Calculated properties

According to PBEsol on HSE06 bands+SOC, KTlS (P3m1) has an electron mobility at 300 K (mean over directions) of 95.12 cm²/(V s), an electron mobility at 300 K (in the basal plane) of 95.13 cm²/(V s) and an electron mobility at 300 K (along c) of 95.08 cm²/(V s).
According to PBEsol on HSE06 bands+SOC, GaAlAsSb (Pmm2) ((001) in-plane biaxial strain of -0.8%) has an electron mobility at 300 K (mean over directions) of 2085 cm²/(V s), an electron mobility at 300 K (in the strained plane, on average) of 1872 cm²/(V s), an electron mobility at 300 K (normal to the strained plane) of 2510 cm²/(V s), a hole mobility at 300 K (mean over directions) of 858.0 cm²/(V s), a hole mobility at 300 K (in the strained plane, on average) of 984.0 cm²/(V s) and a hole mobility at 300 K (normal to the strained plane) of 606.1 cm²/(V s).
According to PBEsol on HSE06 bands+SOC, monoclinic indium monoselenide has an electron mobility at 300 K (mean over directions) of 176.5 cm²/(V s) and a hole mobility at 300 K (mean over directions) of 139.5 cm²/(V s). As measured, InSe (phase not stated) has an electron mobility of 900 cm²/(V s) (298 K) and a hole mobility of 5 cm²/(V s).
At the PBEsol on HSE06 bands+SOC level, InAl3N4 (P3m1) (+0.8% biaxial strain in the (0001) plane) shows an electron mobility at 300 K (mean over directions) of 512.0 cm²/(V s), an electron mobility at 300 K (in the strained plane, on average) of 539.9 cm²/(V s), an electron mobility at 300 K (normal to the strained plane) of 456.1 cm²/(V s), a hole mobility at 300 K (mean over directions) of 24.27 cm²/(V s), a hole mobility at 300 K (in the strained plane, on average) of 36.40 cm²/(V s) and a hole mobility at 300 K (normal to the strained plane) of 0.020 cm²/(V s).
According to PBEsol on HSE06 bands+SOC, Al$_3$P$_2$As (P3m1) ((0001) in-plane biaxial strain of +1.5%) has an electron mobility at 300 K (mean over directions) of 465.4 cm²/(V s), an electron mobility at 300 K (in the strained plane, on average) of 499.4 cm²/(V s), an electron mobility at 300 K (normal to the strained plane) of 397.3 cm²/(V s), a hole mobility at 300 K (mean over directions) of 117.6 cm²/(V s), a hole mobility at 300 K (in the strained plane, on average) of 144.9 cm²/(V s) and a hole mobility at 300 K (normal to the strained plane) of 63.10 cm²/(V s).
According to PBEsol on HSE06 bands+SOC, CsNaCdS$_2$ (I$\bar{4}$m2) has an electron mobility at 300 K (mean over directions) of 75.61 cm²/(V s), an electron mobility at 300 K (in the basal plane) of 78.16 cm²/(V s) and an electron mobility at 300 K (along c) of 70.52 cm²/(V s).
According to PBEsol on HSE06 bands+SOC, In$_2$AlAs$_3$ (P3m1) has an electron mobility at 300 K (mean over directions) of 6566 cm²/(V s), an electron mobility at 300 K (in the basal plane) of 6717 cm²/(V s), an electron mobility at 300 K (along c) of 6263 cm²/(V s), a hole mobility at 300 K (mean over directions) of 400.0 cm²/(V s), a hole mobility at 300 K (in the basal plane) of 541.5 cm²/(V s) and a hole mobility at 300 K (along c) of 116.9 cm²/(V s).
At the PBEsol on HSE06 bands+SOC level, β-gallium(II) sulfide (under uniaxial strain of -0.75% in the [0001] direction) shows an electron mobility at 300 K (mean over directions) of 47.39 cm²/(V s), an electron mobility at 300 K (along the stress) of 32.31 cm²/(V s), an electron mobility at 300 K (across the stress, on average) of 54.93 cm²/(V s), a hole mobility at 300 K (mean over directions) of 73.93 cm²/(V s), a hole mobility at 300 K (along the stress) of 173.1 cm²/(V s) and a hole mobility at 300 K (across the stress, on average) of 24.34 cm²/(V s). In the lab, unstrained GaS (P63/mmc) shows an electron mobility of 12 cm²/(V s) (Hall mobility) and a hole mobility of 80 cm²/(V s) (295 K).